{"compound": "MoP", "space_group": "P-6m2", "system": "(11-20) surface, 8.0 Å film", "method": "DFT-PBE", "workfunction [eV]": 4.5}
{"compound": "hexagonal WSn2", "space_group": "P6_222", "system": "(0001) surface, 15.0 Å film", "method": "DFT-r2SCAN", "workfunction [eV]": 4.1}
{"compound": "LaIn3", "system": "slab cut parallel to the (111) plane, about 8 Å thick", "method": "DFT-PBE", "workfunction [eV]": 3.5}
{"compound": "tetragonal TiWRuCu", "space_group": "P4mm", "system": "(1 1 0) surface, 8.8 Å film", "method": "AM05", "workfunction [eV]": 4.3}
{"compound": "Ni3Sn3Bi", "space_group": "Cm", "system": "(010) surface, 10.2 Å film", "method": "DFT-PBEsol", "workfunction [eV]": 4.5}
{"compound": "monoclinic Ir4ZnAlB4", "space_group": "C2/m", "system": "(1 1 0) surface, 8.5 Å film", "method": "DFT-PBEsol", "workfunction [eV]": 4.9}
{"compound": "bcc Fe", "space_group": "Im-3m", "system": "(001) surface, 4.2 Å film", "method": "DFT-PBEsol", "workfunction [eV]": 3.9, "measured": "work function 4.67 eV ((001) face)"}
{"compound": "MoO2", "space_group": "Fd-3m", "system": "(001) surface, 6.1 Å film", "method": "DFT-r2SCAN", "workfunction [eV]": 5.1, "measured": "MoO2 (monoclinic distorted rutile, P21/c): work function 5.15 eV (VLEED)"}
{"compound": "GeTe", "system": "substitutional Sb impurity at the Ge site in a sheet, 5.56% Sb", "method": "DFT-PBEsol", "workfunction [eV]": 3.6}
{"compound": "hexagonal TaNbC2", "space_group": "P-6m2", "system": "(11-20) surface, 7.3 Å film", "method": "DFT-PBE", "workfunction [eV]": 4.1}
{"compound": "rhombohedral CoAuTl2Al2", "space_group": "R-3m", "system": "(11-20) surface, 8.4 Å film", "method": "DFT-PBE", "workfunction [eV]": 4.3}
{"compound": "Li", "system": "(0001) film, about 10 Å thick", "method": "DFT-r2SCAN", "workfunction [eV]": 3.4}